Hf substituting for In (next to 1 As and 3 P) in In2Ga4P5As (space group P1) (1 in 4) was studied in GGA-PBEsol, where its cell length a equals 3.970 Å, its lattice constant b equals 6.513 Å, its length of lattice vector c equals 10.51 Å, its ⟨d⟩ from the doped site to its 4 NNs equals 2.496 Å and its relative change in volume per atom equals 0.232 %.

MgH2MoO5 (space group P-1, no. 2) was studied in GGA-PBEsol, where its cell length a equals 5.652 Å, its lattice constant b equals 5.777 Å, its length of lattice vector c equals 6.895 Å, its density ρ equals 3.190 g/cm³, its average nearest-neighbor distance ⟨dNN⟩ equals 1.536 Å and its avg. distance from Mo to its 4 NNs equals 1.770 Å. As measured, it has a = 5.662, b = 5.861, c = 6.869 Å (diffraction, on the paper's own axes).

Within GGA-PBEsol, NbCo2 (space group Fd-3m, no. 227) is found to have a cell length a of 6.637 Å. Measurements on it find a = 6.777 Å (MgCu2 type).

Within r2SCAN meta-GGA, S_As in GaBPAs (space group R3m, no. 160) (1 in every 7 substituted) is found to have a cell length a of 3.567 Å, a length of lattice vector c of 18.16 Å, a ⟨d⟩ from the doped site to its 4 NNs of 2.240 Å and a relative change in volume per atom of -1.729 %.

Within r2SCAN meta-GGA, Se substituting for N (next to 4 Hf and 2 Nb) in Hf3NbN4 (space group Pm-3m) (6.25% Se) is found to have a cell length a of 4.559 Å, a ⟨d⟩ from the doped site to its 6 NNs of 2.536 Å and a relative change in volume per atom of 4.794 %.

NbMoSe4 (space group P-6m2, no. 187) was studied in PBE+D3(BJ), where its cell length a equals 3.349 Å and its length of lattice vector c equals 12.59 Å.

F_O (next to 2 Li and 1 Ta) in LiTaO3 (space group Cmcm, no. 63) (with 16.7% fluorine) was studied in GGA-PBEsol, where its cell length a equals 6.211 Å, its lattice constant b equals 8.882 Å, its length of lattice vector c equals 5.533 Å, its ⟨d⟩ from the doped site to its 3 NNs equals 2.651 Å and its relative change in volume per atom equals 9.209 %.

Within GGA-PBE, LaLuO3 (space group P3m1, no. 156) is found to have a cell length a of 3.764 Å, a length of lattice vector c of 5.996 Å, a density ρ of 8.168 g/cm³, an average nearest-neighbor distance ⟨dNN⟩ of 2.279 Å and a minimum interatomic distance of 2.143 Å.

Within GGA-PBEsol, SiGe5 (space group I-4m2, no. 119) is found to have a cell length a of 3.996 Å and a length of lattice vector c of 16.86 Å.

InBP2 (space group R3m, no. 160) was studied in r2SCAN meta-GGA, where its cell length a equals 3.670 Å and its length of lattice vector c equals 18.79 Å.

Within GGA-PBEsol, CoNiB2 (space group Amm2, no. 38) is found to have a cell length a of 2.977 Å, a lattice constant b of 2.869 Å, a length of lattice vector c of 7.217 Å, a density ρ of 7.501 g/cm³, an average nearest-neighbor distance ⟨dNN⟩ of 1.933 Å and a minimum interatomic distance of 1.807 Å.

Within PBE+D3(BJ), N_O in ice VIII (H2O) (with 6.25% nitrogen) is found to have a cell length a of 4.708 Å, a length of lattice vector c of 6.696 Å, a ⟨d⟩ from the doped site to its 2 NNs of 1.041 Å and a relative change in volume per atom of -0.712 %.

Co3Ga (space group P63/mmc, no. 194) was studied in GGA-PBEsol, where its cell length a equals 5.005 Å, its length of lattice vector c equals 4.048 Å, its density ρ equals 9.323 g/cm³, its average nearest-neighbor distance ⟨dNN⟩ equals 2.483 Å and its minimum interatomic distance equals 2.480 Å.

Within DFT-LDA, Ag substituting for Cu in AlCu (space group R-3m) (1 in 16) is found to have a cell length a of 2.741 Å, a length of lattice vector c of 12.11 Å, a ⟨d⟩ from the doped site to its 12 NNs of 2.705 Å and a relative change in volume per atom of 1.424 %.

SiO2 (space group P1, no. 1) was studied in GGA-PBE, where its cell length a equals 4.960 Å, its lattice constant b equals 7.142 Å and its length of lattice vector c equals 7.144 Å.

Within r²SCAN+D3(BJ), NbW3S2Se6 (space group P3m1, no. 156) is found to have a cell length a of 3.304 Å and a length of lattice vector c of 25.62 Å.

Within PBE+D3(BJ), Si_Al (site 4 of 4) in Al4TeSe2S (space group P3m1, no. 156) (ε_biaxial = +0.75%, strain plane (0001) in the ordered-cell basis, doping level 1/16) is found to have a cell length a of 3.799 Å, a length of lattice vector c of 16.13 Å, a ⟨d⟩ from the doped site to its 4 NNs of 2.433 Å and a relative change in volume per atom of -0.616 %.

B2 SrCd was studied in GGA-PBEsol, where its cell length a equals 3.978 Å. In the lab, it shows a = 4.011 Å (CsCl type).

Mg2TeSe (space group P-4m2, no. 115) was studied in GGA-PBE, where its cell length a equals 4.427 Å and its length of lattice vector c equals 6.231 Å.

Within GGA-PBE, Mo5As4 (space group I4/m, no. 87) is found to have a cell length a of 9.679 Å, a length of lattice vector c of 3.293 Å, a density ρ of 8.390 g/cm³, an average nearest-neighbor distance ⟨dNN⟩ of 2.542 Å and a minimum interatomic distance of 2.509 Å. In the lab, it shows a = 9.595, c = 3.284 Å (powder, X-ray diffraction).

Within DFT-LDA, SrNbO3 (space group P4/mbm, no. 127) is found to have a cell length a of 5.605 Å, a length of lattice vector c of 4.011 Å, a density ρ of 6.024 g/cm³, an average nearest-neighbor distance ⟨dNN⟩ of 2.128 Å and an avg. distance from Sr to its 12 NNs of 2.818 Å.

Pb_In (site 1 of 2) in In2Ga2SSe3 (space group P3m1, no. 156) (with 12.5% lead) was studied in PBE+D3(BJ), where its cell length a equals 3.868 Å, its length of lattice vector c equals 16.40 Å, its ⟨d⟩ from the doped site to its 4 NNs equals 2.828 Å and its relative change in volume per atom equals 1.709 %.

rutile (TiO2) was studied in DFT-LDA, where its cell length a equals 4.555 Å, its length of lattice vector c equals 2.923 Å, its density ρ equals 4.375 g/cm³, its average nearest-neighbor distance ⟨dNN⟩ equals 1.932 Å and its minimum interatomic distance equals 1.932 Å. As measured, it has a = 4.58, c = 2.95 Å (rutile) and a density of 4260 kg/m³ (rutile, 298 K).

Within GGA-PBEsol, wurtzite AlP is found to have a cell length a of 3.861 Å, a length of lattice vector c of 6.339 Å, a density ρ of 2.352 g/cm³, an average nearest-neighbor distance ⟨dNN⟩ of 2.366 Å and a minimum interatomic distance of 2.366 Å. When AlP (F-43m) is measured, the density is 2.424 g/cm³.

Within r2SCAN meta-GGA, N_C in TiMoC2 (space group R-3m, no. 166) (1 in every 14 substituted) is found to have a cell length a of 3.056 Å, a length of lattice vector c of 15.12 Å, a ⟨d⟩ from the doped site to its 6 NNs of 2.221 Å and a relative change in volume per atom of -0.105 %.

Within GGA-PBEsol, In3P2Sb (space group I-4m2, no. 119) is found to have a cell length a of 4.311 Å, a length of lattice vector c of 18.25 Å, a density ρ of 5.172 g/cm³, an average nearest-neighbor distance ⟨dNN⟩ of 2.609 Å and a minimum interatomic distance of 2.576 Å.

Within GGA-PBEsol, TiNbGe2 (space group Cmmm) is found to have a cell length a of 3.607 Å, a lattice constant b of 4.680 Å, a length of lattice vector c of 7.592 Å, a density ρ of 7.413 g/cm³, an average nearest-neighbor distance ⟨dNN⟩ of 2.600 Å and a minimum interatomic distance of 2.581 Å.

Within r2SCAN meta-GGA, ZrTa4C5 (space group R-3m, no. 166) is found to have a cell length a of 3.187 Å and a length of lattice vector c of 39.03 Å.

Ga24SbTe17Se6 (space group P31m, no. 157) was studied in r²SCAN+D3(BJ), where its cell length a equals 6.941 Å and its length of lattice vector c equals 33.01 Å.

Within GGA-PBEsol, Nb_Zr (site 2 of 2) in HfZr3O8 (space group Pmm2, no. 25) (1 in every 6 substituted) is found to have a cell length a of 3.577 Å, a lattice constant b of 7.141 Å, a length of lattice vector c of 5.148 Å, a ⟨d⟩ from the doped site to its 4 NNs of 2.002 Å and a relative change in volume per atom of -0.582 %.

Within GGA-PBEsol, Pb_Na in NaLi2F3 (space group P21/m, no. 11) (1 in every 4 substituted) is found to have a cell length a of 6.153 Å, a lattice constant b of 2.953 Å, a length of lattice vector c of 7.786 Å, a ⟨d⟩ from the doped site to its 6 NNs of 2.678 Å and a relative change in volume per atom of 22.12 %.

Within GGA-PBEsol, N_O (site 1 of 2) in HfZrGe2O8 (space group I-4, no. 82) (1 in every 16 substituted) is found to have a cell length a of 4.885 Å, a length of lattice vector c of 10.53 Å, a mean shortest interatomic distance from the doping site of 1.836 Å and a relative change in volume per atom of 0.837 %.